| crystal | space group | case | method | remark | result | lab value |
|---|---|---|---|---|---|---|
| MoS4Se2W2 | - | atomically thin sheet | PBEsol | - | hole mass (harmonic mean over directions) 0.484 m_e | - |
| YVO4 | I41/amd | (110) surface, 10.1 Å film | revPBE | doubtful: it includes the strain energy of another functional's geometry | surface energy 0.51 J/m² | - |
| 2H delafossite CuGaO2 | - | (11-20) surface, 6.0 Å film | PET-OMAD-S (machine-learned potential) | - | surface energy 0.99 J/m² | - |
| Al3Cu | P4/mmm, #123 | (110) surface, 7.9 Å film | PBEsol | - | surface energy 1.30 J/m² | - |
| Hf2Nb2S10Zr | P1, #1 | neutral Hf antisite on the Nb site (Hf_Nb) (site 1 of 2), 30-atom cell, from the pure elements | r2SCAN+D3(BJ) | - | formation energy -1.80 eV | - |
| epsilon-In2S3 | - | - | r2SCAN | - | bulk modulus 83 GPa | In2S3 (I41/amd): bulk modulus = 63 GPa (powder, high-pressure X-ray diffraction) |
| C5MoW4 | Cm, #8 | neutral C vacancy (V_C) (site 5 of 5), 30-atom cell | r2SCAN | - | mean outward shift of the defect site's first shell of neighbours 0.024 Å; largest shift of a host atom 0.046 Å | - |
| BC8 Ge | - | Sb on a lattice site (Sb_Ge), 6.25% Sb | GFN1-xTB (tight binding) | - | density of states within about 0.4 eV of the Fermi level 0.310 states/eV per atom | - |
| Co4Mo3Si4V | P-43m, #215 | - | PBE | - | largest spin moment on one atom 0.506 μB; energy of mixing from VCoSi and MoCoSi in the F-43m structure -1.652 meV/atom | - |
| Ni2S2Tl | - | film with its surfaces parallel to the (101) planes, about 7 Å thick, with O for the outermost S | r2SCAN+rVV10 | doubtful | work function 4.66 eV | - |
| GeO8Si3 | P2/m, #10 | neutral Ge vacancy (V_Ge), 48-atom cell, from the pure elements | PBEsol | - | formation energy 10.95 eV | - |
| GaAlAsSb | R3m | Si substituting for As, 1 in 7 | WC | doubtful: it includes the strain energy of another functional's geometry | substitution energy 1.34 eV | - |
| Co3Ge2Hf3Si | P-6, #174 | - | RPBE | - | calculated band gap 0.00 eV | - |
| MoSSe | Pm | sheet, 2 layers | LDA | doubtful | electron affinity 4.58 eV | - |
| Al4CO4 | Cmc21 | N substituting for O (site 3 of 3), 1 in 16 | SevenNet-l3i5 (machine-learned potential) | - | substitution energy 4.12 eV | - |
| Hf2PbZr3 | P-6m2, #187 | - | PBEsol | - | density of states within about 0.4 eV of the Fermi level 0.885 states/eV per atom | - |
| wurtzite CSn | - | (11-20) surface, 8.9 Å film, hydrogen-capped | HSE06@PBE | - | electron affinity 2.06 eV | - |
| calcite-type InBO3 | R-3c | - | PBE | - | lattice constant a 4.896 Å; lattice constant c 15.74 Å; density 5.294 g/cm³; mean distance to the nearest neighbour 1.550 Å; mean distance from In to its 6 nearest neighbours 2.201 Å | a = 4.823, c = 15.456 Å (calcite type) |
| S7SeW4 | - | neutral S vacancy (V_S) (site 3 of 3) in a sheet, 36-atom cell | HSE06@PBE | doubtful | ionization potential 5.99 eV | - |
| Cd3SeTe2 | Imm2, #44 | (010) surface, 20.2 Å film | r2SCAN | - | ionization potential 5.61 eV | - |
| hcp Re | P63/mmc | Mo substituting for Re, 1 in 36 | PBEsol | - | density of states within about 0.4 eV of the Fermi level 0.848 states/eV per atom | - |
| MoS4W | R3m, #160 | In-on-Mo substitution (In_Mo), 1 in 4 | WC | doubtful: it includes the strain energy of another functional's geometry | substitution energy 5.63 eV | - |
| MoTe4Ti | P-6m2, #187 | neutral Te antisite on the Mo site (Te_Mo), 24-atom cell, from the pure elements | rev-vdW-DF2 | - | formation energy 2.82 eV | - |
| zinc-blende SiGe | F-43m | Mn substituting for Si, 1 in 27 | LDA | doubtful: it includes the strain energy of another functional's geometry | substitution energy 2.11 eV | - |